Simulation summary

| crystal | symmetry | system | method | remark | V/N [Å³/atom] | observed |
|---|---|---|---|---|---|---|
| Ag2Rb2SeTe | P-6m2 | - | r2SCAN | - | 32.1 | - |
| Cu2Ni3W | P4/mmm | - | PET-OMat-S (machine-learned potential) | - | 12.0 | - |
| IrCu3 | Pmm2 | - | PBEsol | - | 12.2 | - |
| Ti3V | Cmcm | - | BEEF-vdW | - | 16.3 | - |
| Al2Co2Si | P-3m1 | - | MACE-MPA-0 (machine-learned potential) | - | 13.0 | - |
| HgAu2GeTe4 | I-42m | - | HISS | - | 31.0 | - |
| MgAl | Pmmm | - | r2SCAN-L | - | 18.4 | - |
| SiH3I | Cmc21 | at 4 GPa | LDA | doubtful: it relaxed to a cell whose proportions differ from the given one's by over 8% | 13.6 | SiH3I (P21/c) at ambient pressure: volume = 19.59 Å³/atom (diffraction) |
| Ti3C2Si | P63/mmc | - | r2SCAN | - | 12.0 | volume = 11.96 Å³/atom (diffraction) |
| Sn2CaSrS4 | P2/m | - | PBEsol | - | 24.5 | - |
| chalcostibite copper antimony disulfide | - | - | r2SCAN | - | 21.0 | volume = 20.70 Å³/atom (diffraction) |
| IrRh2Pt | I4/mmm | - | AM05 | - | 13.9 | - |
| Rb3ScBr6 | R-3 | - | PBEsol | - | 37.6 | - |
| TaScMg2O6 | R3 | -0.75% isotropic strain within the (0001) plane | r2SCAN+rVV10 | - | 10.8 | - |
| ZnMgLi2Sb2 | P-4m2 | - | BLYP | - | 24.6 | - |
| NbO | Pm-3m | +2% biaxial strain in the (110) plane | SevenNet-0 (machine-learned potential) | - | 13.1 | unstrained NbO (Pm-3m): volume = 12.44 Å³/atom (diffraction) |
| Zn2Cl3Br | Pmm2 | - | LDA | - | 22.9 | - |
| Al4GaSb5 | Imm2 | - | N12 | - | 28.6 | - |
| Al5InAsSb5 | P3m1 | - | PBEsol | - | 29.0 | - |
| Al2Sn2Si2O11 | P-1 | - | HSE06+D3(BJ) | - | 14.0 | - |
| Ga2InAsP2 | I-4m2 | - | PET-MAD-S 1.6 (machine-learned potential) | - | 22.9 | - |
| BiInO4 | Cmmm | - | MACE-MPA-0+D3(BJ) (machine-learned potential) | - | 13.8 | - |
| I8BrCl3 | P1 | - | r2SCAN+D3(BJ) | doubtful: it relaxed to a cell whose proportions differ from the given one's by over 8% | 39.0 | - |
| InAgLi2 | F-43m | - | PBEsol | - | 17.0 | volume = 17.74 Å³/atom (diffraction) |